Calculated properties

V15Co [Cmmm] by PBEsol => B_0 203 GPa [experiment: V0.9375Co0.0625 (alloy, Im-3m): bulk modulus = 173 GPa (ultrasonic pulse-echo)]
CoCu7 [P21/m, #11] by MEAM (force field) => B_0 152 GPa
BaSrPdAg [F-43m, #216] by PET-OMAD-S (machine-learned potential) => B_0 35 GPa
Zn3SiGe2C3S3 [P31m] by PET-OMat-S (machine-learned potential) => B_0 110 GPa
Ti6FeCo3Zn2 [I4mm, #107] by PET-OMat-S (machine-learned potential) => B_0 139 GPa
ordered K0.6Na0.4I [Immm, #71] by PBEsol => B_0 14 GPa
Ba2HfOS3 [Immm, #71] by MACE-MPA-0 (machine-learned potential) => B_0 60 GPa
Na2Li2PbSb2 [R-3m, #166] by PBEsol => B_0 29 GPa